## FeRuO₃ [Amm2]
mBEEF results
remark: not the ground state
net magnetization: 1.20 μB per atom

## scheelite-type WPbO₄ [I4₁/a]
HSE06 hybrid DFT results
calculated smallest valence-to-conduction band gap at the same k-point: 4.708 eV
experiment: band gap 4.7 eV (thermoluminescence and photocurrent)

## Zn₂Mg₂S₃O [Cm]
r2SCAN meta-GGA results
crystal density: 3.302 g/cc
average nearest-neighbor distance ⟨dNN⟩: 2.155 Å
unit-cell parameter a: 12.60 Å
b-axis lattice constant: 3.758 Å
c lattice constant: 6.357 Å
lattice angle β of the conventional cell: 102.9 deg

## Sn₅SSe₃Te [R3m], -1.5% uniaxial strain along [0001]
DFT-LDA results
strain-induced change in total energy: 0.858 meV atom⁻¹
stress along the uniaxial loading direction (positive for tension): -0.739 GPa

## SnPb₂CaTe₄ [P4/mmm], +1.2% biaxial strain in the (001) plane
r2SCAN meta-GGA results
remark: without LO-TO splitting
top zone-centre optical mode: 150 cm^-1

## CaScPO [Pmma]
HSE06 hybrid DFT results
volume per atom: 19.7 Å³/atom

## YAs₂P [Pm]
TASK results
calculated band-gap energy: 0.00 eV

## AlB4N5 [R3m]
r2SCAN meta-GGA results
hole effective mass (harmonic mean over directions): 0.928 m_e